Ga2AlN3 [Imm2] | mBEEF | calculated direct gap Eg,dir 2.977 eV [lab value: Ga2AlN3 (alloy, P63mc): band gap = 4.09 eV (film, photoluminescence peak)]
KHS [P21/m] | PBEsol (remark: without LO-TO splitting) | highest Γ-point phonon frequency 2551 1/cm
NaBrF2 [P63/mmc] | PET-MAD-S 1.6 (machine-learned potential) | lowest Γ-point phonon frequency excluding acoustic modes (imaginary reported as negative) -42.51 1/cm
SnSi2Ge3 [P3m1] | LDA (remark: without LO-TO splitting) | highest Γ-point phonon frequency 393 1/cm
AlBN2 [P-4m2], +1% biaxial strain in the (001) plane | DD-r²SCANH | calculated direct gap Eg,dir 5.164 eV
Cu3Au-type MnPt3, -1.6% (110) biaxial strain | PET-OMat-S (machine-learned potential) (remark: without LO-TO splitting) | highest Γ-point phonon frequency 212 1/cm
Mg4S2SeTe [Cm] | LDA (remark: doubtful: it includes the strain energy of another functional's geometry) | ΔHf -1.28 eV per atom
In2BiSb [P-4m2] | PET-OMAD-S (machine-learned potential) | atomic volume 36.2 Å3/atom
AlB2-type ZrB2 [P6/mmm], -2.4% uniaxial strain along [1-100] | SCAN+rVV10 | calculated band gap 0.00 eV
Ti2ZnSn [I-4m2] | optPBE-vdW | atomic volume 17.8 Å3/atom
orthorhombic Nb3B4 [Immm] | PBEsol | atomic volume 10.3 Å3/atom [lab value: volume = 10.97 Å³/atom (diffraction)]
hexagonal Ti4PN2S [P-6m2] | BEEF-vdW | mean density of states in a window of roughly ±0.2 eV centred on EF 0.418 states/eV per atom
rhombohedral B7NAs6 [R3] | PET-OMat-S (machine-learned potential) | lowest Γ-point phonon frequency excluding acoustic modes (imaginary reported as negative) 189.9 1/cm
BaCaNi [P21/m], +1% uniaxial strain along [100] | PBEsol | lowest Γ-point phonon frequency excluding acoustic modes (imaginary reported as negative) 50.33 1/cm
hexagonal NaCaP [P-62m] | PBEsol | CBM effective mass 0.26 m_0
triclinic Mo3WO12 [P1], +3% (001) biaxial strain | HISS+SOC | calculated band gap 3.47 eV